Computed values

Crystal; Symmetry; System; Theory; Remark; Result; experimental value
ordered Mg₀.₇₅Hg₀.₂₅Te; P4̄3m; -; GW (G0W0@r2SCAN); -; theoretical energy band gap 2.27 eV; -
ordered Cd₀.₅Zn₀.₅S; R3m; -; DFT-HSE06; -; theoretical Eg (direct) 2.384 eV; -
CoFeTa₄; I422; -; DFT-HSE06; without LO-TO splitting; highest-frequency Γ mode without LO–TO splitting 276 cm-1; -
GaRhSr₂; R3m; -; DFT-PBEsol; -; bulk modulus 27 GPa; -
Sc2IrAg; Fm-3m; on the lattice of Sc2IrCu; v2-sregTM; -; theoretical energy band gap 0.00 eV; -
Na2YAgIBr5; P1; -; r2SCANh; -; theoretical energy band gap 4.52 eV; -
SnGeMo2O8; Imm2; -; optB86b-vdW; not the ground state; "density of electronic states g(E) within roughly 0.4 eV on either side of the Fermi level 0.287 states/eV per atom; electron spin polarization in an energy window around EF 24.68 %; highest spin magnetic moment among all atomic sites 1.713 Bohr magnetons"; -
ordered Mg₀.₇₅Hg₀.₂₅S; Cmmm; -; HISS; -; theoretical Eg (direct) 1.589 eV; -
NbS; P6̄m2; -; N12-SX; -; volume 15.1 A^3/atom; volume = 15.55 Å³/atom (diffraction)
Nb2VRh; P4/mmm; +1.5% biaxial strain in the (001) plane; DFT (LDA); -; "density of electronic states g(E) within roughly 0.2 eV on either side of the Fermi level 0.916 states/eV per atom; avg. Fermi velocity vF 2.930 10⁵ m/s"; -
AlB2-type ScB₂; P6/mmm; -; DFT-PBEsol; -; "density of electronic states g(E) within roughly 0.4 eV on either side of the Fermi level 0.295 states/eV per atom; Drude plasma energy ħω_p averaged over directions 5.684 eV; in-plane Drude plasma frequency 5.814 eV; free-carrier plasma energy in the c direction 5.413 eV; orientation-averaged ρλ product 9.611 10⁻¹⁶ Ω m²; basal-plane ρλ 9.089 10⁻¹⁶ Ω m²"; -
NbHfSe₄; P2/m; -; rVV10; without LO-TO splitting; highest-frequency Γ mode without LO–TO splitting 251 cm-1; -
Sb₂Se₂Te; R3̄m; -3% uniaxial strain along [11-20]; r2SCAN+D3(BJ); -; volume 28.5 A^3/atom; unstrained Sb2Se2Te (R3m): volume = 28.79 Å³/atom (diffraction)
Ba2SbBr; R-3m; -; AFQMC; -; cohesive energy of the solid 3.771 eV/atom; -
Cu₂SrO₃; Pmmn; -1.5% uniaxial strain along [001], other dimensions held; MACE-MPA-0 (machine-learned potential); "doubtful: the result may have an error that comes from the set-up or the analysis; without LO-TO splitting"; highest-frequency Γ mode without LO–TO splitting 545 cm-1; -
IrNb; Cmcm; -; DFT (LDA); -; "density of electronic states g(E) within roughly 0.2 eV on either side of the Fermi level 0.730 states/eV per atom; avg. Fermi velocity vF 4.003 10⁵ m/s"; -
Sr₂BaH₃O₃Br₃; R3; -; TASK; -; conduction-band effective mass 0.44 m₀; -
Au₂K₃Br; P4/mmm; -; DFT-HSE06; -; theoretical Eg (direct) 2.193 eV; -
BaAlSiF; P4/nmm; -; DFT-HSE06; without LO-TO splitting; highest-frequency Γ mode without LO–TO splitting 401 cm-1; -
ordered MgS₀.₈Se₀.₂; I4/mmm; -; PET-OMAD-S (machine-learned potential); -; "Hill-averaged shear modulus GH 49.51 GPa; modulus of elasticity (Hill average) 120.4 GPa; stiffness matrix element C11 135.8 GPa; stiffness matrix element C12 38.12 GPa; stiffness matrix element C13 37.15 GPa; stiffness matrix element C33 138.9 GPa"; -
BiSn₂Zn₂P₂As; C2; -; DFT-r2SCAN; -; "aggregate shear-wave velocity VS 2.406 km s⁻¹; Debye temperature (elastic) 269.4 K"; -
Pt₂TaMg; P4/mmm; -; DFT-r2SCAN; -; lowest ω_opt(Γ) (< 0 if imaginary) 88.95 cm-1; -
Cu₂Ag₄Ni; I4/mmm; -; DFT-HSE06; -; formation energy from the elements 0.23 eV/atom; -
TaAlBa₂O₆; Fm3̄m; -; LC-ωPBE; -; theoretical energy band gap 10.71 eV; -